Calculated properties

monoclinic Sn₃O₄ [P2₁/c], +3.6% biaxial strain parallel to (100)
functional: hybrid DFT (HSE06)
calculated band gap: 2.71 eV
observed: Sn3O4 (P21/c): band gap 2.46 eV (powder, nanostructure, UV-vis diffuse reflectance)

rhombohedral CuRb₅SbAs [R3m], fixed Cs₅CuSbAs cell
functional: r²SCAN+D3(BJ)+SOC
calculated band gap: 0.68 eV

tetragonal KN3 [I4/mcm]
functional: SG4
volume: 16.7 Å³ per atom
observed: volume 16.62 Å³/atom (diffraction)

rhombohedral PtCo₃GeSi₃ [R3]
functional: DFT (PBEsol)
remark: without LO-TO splitting
highest zone-center phonon frequency: 389 cm⁻¹